{"compound": "Zr2GeSiO8", "space_group": "C2/m", "method": "DFT (LDA)", "volume [Å³ per atom]": 10.5}
{"compound": "Co9Cu5", "space_group": "P3m1", "system": "-0.8% biaxial strain in the (0001) plane", "method": "DFT-PBEsol", "volume [Å³ per atom]": 10.6}
{"compound": "rock-salt VO", "space_group": "Fm-3m", "method": "SCAN", "remark": "not the ground state; doubtful", "volume [Å³ per atom]": 9.1, "experiment": "volume = 8.74 Å³/atom (diffraction)"}
{"compound": "ZrCrN2", "space_group": "#164", "method": "DFT-PBE", "remark": "not the ground state", "volume [Å³ per atom]": 10.8}